Simulation summary

According to PBE+D3(BJ), a neutral W vacancy in WMoSe3Te in P3m1 (24-atom cell) (remark: doubtful: the moment doesn't fit the electron count, so bands are partly filled on this k-mesh) has a net μ_spin per cell of 1.704 μ_B and a largest local magnetic moment (spin contribution) of 0.230 μ_B.
At the PBE0 level, LiNaI6O16 in No. 81 (remark: doubtful: it includes the strain energy of another functional's geometry) shows an enthalpy of mixing ΔH_mix from the P-4 end members NaI3O8 and LiI3O8 of 5.068 meV atom⁻¹.
According to PBE, a neutral Si vacancy defect (Vac_Si) (site 2 of 3) in ordered Ge0.625Si0.375 in No. 156 (32-atom cell) has a mean outward relaxation of the nearest neighbours around the defect of -0.118 Å and a maximum host-atom displacement of 0.509 Å.
According to PBE, LaSi2NbO8 in No. 119 has a length of lattice vector a of 6.946 Å, a c-axis lattice parameter of 6.031 Å, a crystallographic density D_x of 4.748 g/cm3, a mean nearest-neighbour (NN) spacing of 1.756 Å and a minimum interatomic distance of 1.642 Å.
According to PBEsol, the TaCuS3(001) surface in No. 62 (5.8 Å film) has a conduction band minimum below the vacuum level of 5.10 eV.
At the PW91 level, a Pb atom occupying a Bi lattice site (Pb_Bi) in a sheet of BiSbSeTe2 (1 in 4) (remark: doubtful: the moment doesn't fit the electron count, so bands are partly filled on this k-mesh) shows a net μ_spin per cell of 0.785 μ_B and a largest local magnetic moment (spin contribution) of 0.059 μ_B.
In the lab, bulk GeS (Pnma) shows a smallest direct gap of 1.59 eV (single crystal, 295 K, photoreflectance). At the HSE06@PBE level, a 2D sheet of orthorhombic GeS (3 layers) shows a theoretical direct band gap of 2.000 eV.
At the PBEsol level, NbCu in P63/mmc (remark: doubtful) shows a density of states within about 0.2 eV of the Fermi energy of 0.604 states/eV per atom and a mean magnitude of the group velocity on the Fermi surface of 2.841 10⁵ m/s.
According to LDA, a neutral Pb vacancy in PbBr2 in P63mc (24-atom cell, Br-rich) has a defect formation enthalpy ΔH_f of 0.37 eV.
According to r2SCAN, the ordered Sc0.5Al0.5N(110) surface in No. 123 (6.5 Å film) (remark: doubtful: it includes the strain energy of another functional's geometry) has a surface formation energy of 1.17 J/m2.
At the PBE level, AlGaPSb in No. 156 shows a length of lattice vector a of 4.142 Å, a c-axis lattice parameter of 6.847 Å, a crystallographic density D_x of 4.071 g/cm3, a mean nearest-neighbour (NN) spacing of 2.473 Å and a minimum interatomic distance of 2.391 Å.
According to PBE, the bcc Ta(110) surface (7.0 Å film) has a density of states within about 0.2 eV of the Fermi energy of 1.287 states/eV per atom.
According to PBEsol, a neutral Ge vacancy defect (Vac_Ge) in PbSrGe2O6 in No. 123 (30-atom cell) (remark: doubtful: the average over energy may be far from the value at the Fermi level itself, and can even change the other way) has a density of states within about 0.4 eV of the Fermi energy of 0.073 states/eV per atom.
At the LDA level, Zn6Al3GaO12 in Pm shows a ΔE_f of -2.22 eV per atom.
At the PBEsol level, the alpha-PbF2(010) surface (7.7 Å film) shows a conduction band minimum below the vacuum level of 2.26 eV.
At the r2SCAN level, a neutral Ge vacancy (next to 1 Pb and 3 Si) in PbSiGe2 in Pmn21 (32-atom cell) shows a mean outward relaxation of the nearest neighbours around the defect of -0.450 Å and a maximum host-atom displacement of 2.072 Å.